DFT results

Within r2SCAN+rVV10, CaSn3Se4 (Pm-3m) is found to have a volume of 26.7 Å³ per atom.

Experiment gives CdGa2S4 (I-4) a volume of 22.37 Å³/atom (diffraction). Within r2SCANh, defect chalcopyrite CdGa2S4 (I-4) is found to have a volume of 22.8 Å³ per atom.

Within r2SCAN meta-GGA, HgCr2S4 (Fd-3m) is found to have a volume of 19.5 Å³ per atom.

MnFeO2(OH)2 (Fdd2) was studied in PBE+U, where its volume equals 8.7 Å³ per atom.

UZrN2 (I4_1/amd) was studied in r2SCAN meta-GGA, where its volume equals 13.4 Å³ per atom.

Experiment gives YSF (P63/mmc) a volume of 19.75 Å³/atom (diffraction). Within r2SCAN meta-GGA, hexagonal YSF is found to have a volume of 19.8 Å³ per atom.

In experiments on NaBaBi (P-62m), the volume is 36.16 Å³/atom (diffraction). Within GGA-PBE, NaBaBi (P-62m) is found to have a volume of 37.7 Å³ per atom.

Within r2SCAN meta-GGA, KAg2F2 (R-3m) is found to have a volume of 16.4 Å³ per atom.